First-principles data

formula, space group, functional, remark, result, measured
KNaGa2H6, P-31c, r²SCAN, -, theoretical gravimetric H2 release capacity 2.91 %, -
TbCuO2, R-3m, "PBEsol, Reuss's bound at 300 K", -, PBEsol Reuss bulk modulus KR at 300 K 123.9 GPa, -
Li2SrTiO4, I4mm, r²SCANh, -, theoretical minimum direct band gap 3.69 eV; mass per unit volume 3.78 g/cm3; energy relative to competing phases 122 meV atom⁻¹, -
V2O3F3, P1, r²SCAN+U, -, mean atomic volume 15.8 Å3/atom, -
Y2MgRu3, R-3m, r²SCAN, -, mass per unit volume 7.49 g/cm3; energy relative to competing phases 55 meV atom⁻¹; atomisation energy per atom 5.03 eV per atom; total density of states (TDOS) at EF 0.74 per eV per atom, -
LiScSi2O6, Pbcn, DD-r²SCANH, -, energy by which the lowest direct gap exceeds the band gap with the DD-r2SCANH functional 0.18 eV, -
Y2BiO3Br3, C2/m, r²SCAN, -, mass per unit volume 5.81 g/cm3; atomisation energy per atom 5.13 eV per atom, -
CsLiCl2, P4/nmm, r²SCAN0, -, theoretical band gap 7.58 eV, -
LuCuSe2, P21/c, r²SCAN+D4, -, mass per unit volume 8.19 g/cm3, "LuCuSe2 (trigonal, P-3): density = 7.35 g/cm³ (X-ray)"
PdF2, Pa-3, r²SCAN, -, shear modulus G 35.1 GPa; Young's modulus E 96 GPa, -
Mn3Ni8Cu2Ga3, Pmmm, r²SCAN, -, highest magnetic moment on any atom 3.65 μ_B; saturation magnetization 0.90 T; absolute spin polarisation at the Fermi level 1 %; ferromagnetic stabilization energy relative to the lowest competing magnetic order 71 meV per magnetic atom, -
CoTaTe, R-3m, r²SCAN+rVV10, -, mass per unit volume 9.50 g/cm3; atomisation energy per atom 5.58 eV per atom, -
Li5Mg3Pt8, Pm-3m, r²SCAN, -, mean atomic volume 13.7 Å3/atom, -
Sr2Mn3As2O2, I4/mmm, r²SCAN, -, mean atomic volume 17.7 Å3/atom, -
double perovskite Sr2YbRuO6, -, r²SCAN, -, mean atomic volume 13.4 Å3/atom, -
Ta2H (tantalum hemihydride), R3, r²SCAN, -, mean atomic volume 12.9 Å3/atom, -
tetragonal BaO2, I4/mmm, r²SCAN+rVV10, -, magnetization M 0.00 μB/atom, -
CsAgCd2I6, P21, r²SCAN+rVV10, -, mass per unit volume 5.00 g/cm3; atomisation energy per atom 2.33 eV per atom, -
Ag2Be3Te4, P-4m2, r²SCAN, -, mean atomic volume 23.2 Å3/atom, -
Mo3Se4, P63/m, r²SCAN, the magnetic order is undecided, highest magnetic moment on any atom 0.36 μ_B; saturation magnetization 0.11 T; absolute spin polarisation at the Fermi level 23 %; ferromagnetic stabilization energy relative to the lowest competing magnetic order 1 meV per magnetic atom, -
Cs2BaTe2, C2/c, r²SCAN, -, magnetization M 0.00 μB/atom, -
KSr2ScSe4, C2/m, r²SCAN, -, formation energy per atom -2.03 eV per atom, -
TiPdSn, P63/mmc, r²SCAN, -, magnetization M 0.00 μB/atom, -
BaPbO3, Imma, r²SCAN, -, shear modulus G 41 GPa; Young's modulus E 109 GPa, -
RbBaBr3, Pnma, r²SCAN+rVV10, -, mass per unit volume 3.72 g/cm3; atomisation energy per atom 3.76 eV per atom, -
NaMn2N3, C2/m, r²SCAN, -, mass per unit volume 5.19 g/cm3; energy relative to competing phases 60 meV atom⁻¹; atomisation energy per atom 4.05 eV per atom; total density of states (TDOS) at EF 0.13 per eV per atom, -
Co2C (dicobalt carbide), Pnnm, GGA-PBE, -, formation energy per atom 0.10 eV per atom, "formation enthalpy = 4 kcal/mol (orthorhombic, 298 K)"
Li3AsF6, P1, r²SCAN, -, mean atomic volume 11.0 Å3/atom, -
CsCd2, I4/mmm, r²SCAN, -, theoretical band gap 0.00 eV, -
LiBO2 (lithium metaborate), P21, r²SCANh, -, theoretical minimum direct band gap 6.93 eV, LiBO2 (P21/c): optical gap = 7.56 eV (vacuum-UV transmission cutoff)
SrCa2BN3, P4/mmm, r²SCAN, -, mass per unit volume 3.31 g/cm3; energy relative to competing phases 44 meV atom⁻¹; atomisation energy per atom 4.96 eV per atom, -
KGa3O5, R32, r²SCAN, -, formation energy per atom -2.05 eV per atom, -